Computed values

Within HSE06, I substituting for S (site 2 of 4) in MgZn7S4Se4 (Cm) (1 in 8) is found to have a calculated widest gap near the Fermi level of 2.516 eV and a calculated gap between filled and empty levels of 0.000 eV.
A neutral gallium monovacancy (site 2 of 2) in CdGa2Se2Te2 (P1) (35-atom cell) was studied in HSE06 (remark: doubtful), where its calculated widest gap near the Fermi level equals 0.630 eV.
Ag substituting for Mg (site 2 of 6) in Mg3ZnO4 (R3m) (5.56% Ag) was studied in HSEsol, where its calculated widest gap near the Fermi level equals 2.316 eV, its calculated gap between filled and empty levels equals 1.456 eV, its net spin moment of the cell equals 1 μB and its largest spin moment on one atom equals 0.408 μB.
Within DSH, a substitutional silicon impurity at the arsenic site in ScAsO3 (R3m) (1 in 7) is found to have a calculated widest gap near the Fermi level of 4.196 eV, a calculated gap between filled and empty levels of 4.196 eV, a net spin moment of the cell of 1 μB and a largest spin moment on one atom of 0.302 μB.
A substitutional antimony impurity at the germanium site in Li2ZnGeS4 (Pc) (1 in 4) was studied in PBEsol, where its calculated widest gap near the Fermi level equals 1.318 eV and its calculated gap between filled and empty levels equals 0.173 eV. As measured, undoped Li2ZnGeS4 (β, monoclinic, Pc) has a band gap of 3.49 eV.
Se substituting for O (site 2 of 3) in Te4O9 (R-3) (1 in 18) was studied in HSE06+D3(BJ), where its calculated widest gap near the Fermi level equals 2.693 eV and its calculated gap between filled and empty levels equals 2.693 eV.
A substitutional nitrogen impurity at the oxygen site (next to 1 Hf and 2 Zr) in ordered Hf0.25Zr0.5Ti0.25O2 (C2/m) (1 in 24) was studied in DD-PBE0, where its calculated widest gap near the Fermi level equals 2.712 eV, its calculated gap between filled and empty levels equals 2.712 eV, its net spin moment of the cell equals 1 μB and its largest spin moment on one atom equals 0.686 μB.
Within HSE06, a substitutional bismuth impurity at the germanium site (site 8 of 8) in ordered Sn0.25Si0.25Ge0.5 (P1) (1 in 16) is found to have a calculated widest gap near the Fermi level of 0.313 eV and a calculated gap between filled and empty levels of 0.000 eV.
Within MS1, a substitutional tungsten impurity at the molybdenum site in Pb2MoO5 (C2/m) (16.7% W) is found to have a calculated widest gap near the Fermi level of 3.259 eV and a calculated gap between filled and empty levels of 3.259 eV. In the lab, undoped Pb2MoO5 (C2/m) shows a band gap of 4.25 eV (single crystal, optical absorption edge).
Within PBE0, Cd3Hg3S5Te (P3m1) (remark: doubtful: the k-mesh, or the interpolation on it, may be too coarse) is found to have a calculated widest gap near the Fermi level of 0.394 eV and a calculated gap between filled and empty levels of 0.394 eV.
A substitutional tantalum impurity at the vanadium site in K3VO8 (I-42m) (1 in 4) was studied in HSE06 (remark: doubtful), where its calculated widest gap near the Fermi level equals 3.097 eV.
Sn substituting for In in AgInS2 (R3m) (14.3% Sn) was studied in HSE06, where its calculated widest gap near the Fermi level equals 1.073 eV and its calculated gap between filled and empty levels equals 0.000 eV. Experimentally, undoped AgInS2 (phase not stated) has a band gap of 1.9 eV.
Ce substituting for Sr in Ruddlesden-Popper Sr2TiO4 (I4/mmm) (1 in 10) was studied in HSE06, where its calculated widest gap near the Fermi level equals 2.260 eV and its calculated gap between filled and empty levels equals 0.000 eV. Experiment gives undoped Sr2TiO4 (I4/mmm) a band gap of 3.5 eV (powder, UV-Vis against BaSO4).
Within HISS, a neutral N-on-C antisite (next to 1 H) in a sheet of CuC3NH4I (40-atom cell) is found to have a calculated widest gap near the Fermi level of 2.325 eV, a calculated gap between filled and empty levels of 2.325 eV, a net spin moment of the cell of 1 μB and a largest spin moment on one atom of 0.267 μB.
A neutral Bi-on-Te antisite in Sr3Bi2S4Te2 (R-3m) (33-atom cell) was studied in HSE06+D3(BJ), where its calculated widest gap near the Fermi level equals 1.038 eV and its calculated gap between filled and empty levels equals 0.000 eV.
Within HSE06, S substituting for O (site 3 of 4) in K2CdP2O7 (C2/c) (1 in 14) is found to have a calculated widest gap near the Fermi level of 4.362 eV and a calculated gap between filled and empty levels of 4.362 eV.
Within HSE06, a neutral Sr vacancy (site 1 of 2) in SrAs (P-6m2) (32-atom cell) is found to have a calculated widest gap near the Fermi level of 0.307 eV and a calculated gap between filled and empty levels of 0.000 eV.
Ba substituting for Rb in RbO3I (R3m) (14.3% Ba) was studied in PBE0, where its calculated widest gap near the Fermi level equals 3.708 eV and its calculated gap between filled and empty levels equals 0.000 eV. In experiments on undoped RbO3I (R3m), the band gap is 4.0 eV (powder).
A substitutional niobium impurity at the magnesium site in antifluorite Mg2Ge (Fm-3m) (1 in 32) was studied in vdW-DF (remark: doubtful: the moment doesn't fit the electron count, so bands are partly filled on this k-mesh), where its calculated widest gap near the Fermi level equals 0.278 eV and its calculated gap between filled and empty levels equals 0.000 eV. In experiments on undoped Mg2Ge (Fm-3m), the band gap is 0.57 eV (0 K, indirect).
Within HISS, cubic Cu3N is found to have a calculated widest gap near the Fermi level of 1.252 eV and a calculated gap between filled and empty levels of 1.252 eV. In experiments on it, the optical gap is 1.92 eV (anti-ReO3, UV-vis absorption).
Within HSE06, As substituting for N (site 2 of 3) in In2Ga3N5 (I-4m2) (1 in 25) is found to have a calculated widest gap near the Fermi level of 1.208 eV and a calculated gap between filled and empty levels of 1.208 eV. Measurements on In2Ga3N5 (alloy, P63mc) find a band gap of 2.05 eV (film, optical transmission).
Br substituting for Se (site 2 of 5) in Cd4Zn2Se5Te (P3m1) (1 in 15) was studied in HSE06 (remark: doubtful), where its calculated widest gap near the Fermi level equals 0.344 eV.
In3Ga3AlSb7 (P1) was studied in HISS, where its calculated widest gap near the Fermi level equals 1.092 eV and its calculated gap between filled and empty levels equals 1.092 eV.
N substituting for S (site 1 of 6) in Hg2Zn5S6Se (Cm) (16.7% N) was studied in LDA, where its calculated widest gap near the Fermi level equals 0.551 eV and its calculated gap between filled and empty levels equals 0.000 eV.
A substitutional zinc impurity at the gallium site in ordered AgGa0.5Al0.5O2 (I-4) (1 in 4) was studied in HSE06, where its calculated widest gap near the Fermi level equals 1.554 eV, its calculated gap between filled and empty levels equals 0.000 eV, its net spin moment of the cell equals 1 μB and its largest spin moment on one atom equals 0.116 μB.
Within HISS, In2SnBr2I2 (P-1) is found to have a calculated widest gap near the Fermi level of 1.817 eV and a calculated gap between filled and empty levels of 1.817 eV.
Bi substituting for Mg (site 1 of 3) in wadsleyite (Mg2SiO4) (Imma) (1 in 8) was studied in LDA, where its calculated widest gap near the Fermi level equals 2.130 eV and its calculated gap between filled and empty levels equals 0.271 eV. As measured, undoped Mg2SiO4 (forsterite, olivine, Pnma) has a band gap of 8.8 eV (approximate).
Within TPSS, a substitutional scandium impurity at the lanthanum site (next to 3 H) in La2Se2HF (P-6m2) (1 in 8) is found to have a calculated widest gap near the Fermi level of 1.631 eV and a calculated gap between filled and empty levels of 1.631 eV.
Within HSE06, La substituting for Y in delafossite YCuO2 (R-3m) (1 in 7) is found to have a calculated widest gap near the Fermi level of 3.910 eV and a calculated gap between filled and empty levels of 3.910 eV. Experiment gives undoped YCuO2 (phase not stated) an optical gap of 3.5 eV.
Li substituting for Mg in MgHgTe2 (P3m1) (1 in 9) was studied in PBEsol, where its calculated widest gap near the Fermi level equals 0.340 eV and its calculated gap between filled and empty levels equals 0.000 eV.
TiRuO3 (P2_1/m) was studied in r2SCAN, where its calculated widest gap near the Fermi level equals 0.876 eV and its calculated gap between filled and empty levels equals 0.876 eV.
Within AM05, ordered Mg0.375Cd0.25Zn0.375O (Cm) is found to have a calculated widest gap near the Fermi level of 0.717 eV and a calculated gap between filled and empty levels of 0.717 eV.